Computed values

1. orthorhombic Hf2Nb3CN4 (Immm, no. 71): WC DOS within ~0.2 eV of EF 0.397 states/eV per atom
2. MoCo9 (P-6m2), -0.8% biaxial strain in the (0001) plane: SevenNet-0 (machine-learned potential) V/N 11.4 Å³/atom
3. orthorhombic NbWMoSi6 (Fmm2, no. 42), +2.4% biaxial strain in the (001) plane, other dimensions held: r²SCAN (remark: doubtful) strain energy 26.02 meV per atom
4. tetragonal TlYGe2N4 (I-4, no. 82): PBEsol electron band mass 0.54 m₀
5. fcc palladium: WC B0 211 GPa; vs observed: bulk modulus 180.8 GPa (298 K, isothermal)
6. ZrC (P63/mmc), at 10 GPa: r²SCAN (remark: without LO-TO splitting) highest optical phonon frequency at Γ 652 cm⁻¹
7. monoclinic K2TaNbO6 (Pm, no. 6), +3% uniaxial strain along [001]: PBEsol longest O–neighbour distance in the first coordination sphere 2.244 Å, mean lateral strain ε_lat -0.682 %
8. monoclinic GaAl2BAs4 (Cm, no. 8), +1.6% uniaxial strain along [100]: r²SCAN longest As–neighbour distance in the first coordination sphere 2.508 Å, mean lateral strain ε_lat -0.374 %
9. ZrO2 (P42/nmc), at 7.5 GPa: HSE06@PBE computed min. direct gap 6.280 eV; vs observed: ZrO2 (tetragonal, P42/nmc): smallest direct gap 5.87 eV (film, nanostructure, 5 nm layers in Al2O3 nanolaminate, Al2O3 absorption subtracted, optical transmission and reflection)
10. wurtzite aluminum phosphide, +1% biaxial strain in the (0001) plane: PBEsol computed min. direct gap 2.146 eV; vs observed: unstrained AlP (F-43m): smallest direct gap 3.6 eV (298 K, at zone centre)
11. rhombohedral CuGaS2 (copper gallium sulfide) (R-3m, no. 166), -3% biaxial strain in the (0001) plane: LDA V/N 14.5 Å³/atom; vs observed: unstrained CuGaS2 (I-42d): volume 18.72 Å³/atom (diffraction)
12. monoclinic W2Mo2Se7Te (Pm, no. 6): r2SCAN+rVV10 (remark: doubtful: it includes the strain energy of another functional's geometry) formation energy from the elements -0.59 eV atom⁻¹